[HSE06 hybrid DFT] Mg1 Pt2 Ti2(100) slab [P4/mbm], slab thickness = 3.8 Å: E_vac − E_F = 3.95 eV
[PET-OMat-S (machine-learned potential)] Zr2Ga [P63/mmc]: ΔH_f = -0.44 eV/atom [measured: Zr2Ga (I4/mcm): formation enthalpy -160 kJ/mol (give or take 0.022, by direct synthesis calorimetry)]